Calculated properties

Formula & Space group & System & Functional & Calculated band gap [eV] & expt. \\
\hline
MgZn₂O₃ & P-3m1, #164 & (0001)-plane biaxial strain: +3% & rSCAN & 2.42 & MgZn2O3 (alloy, P63mc): band gap = 3.99 eV (film, optical transmission) \\
ordered Mo₅Ge₁.₅Si₁.₅ & Fmm2, #42 & -3.6% axial strain along [100] at fixed cross-section & GGA-PBE & 0.00 & - \\
boron subarsenide & R-3m, #166 & - & GGA-PBEsol & 2.59 & band gap = 3.2 eV \\
ordered Al₀.₈₇₅Ga₀.₁₂₅N & P3m1, #156 & - & GGA-PBE & 3.51 & - \\
Nb2O5 & Cmmm & - & PBE0@PBE & 4.10 & Nb2O5 (phase not stated): band gap = 3.4 eV (approximate) \\
sinoite (disilicon dinitride oxide) & - & -2.4% [100] uniaxial strain & GGA-PBEsol & 5.42 & - \\
half-Heusler TiNiSi & - & - & GW (G₀W₀@PBE) & 1.10 & - \\
K4ZnBiAs & R3m & - & r²SCAN & 0.85 & - \\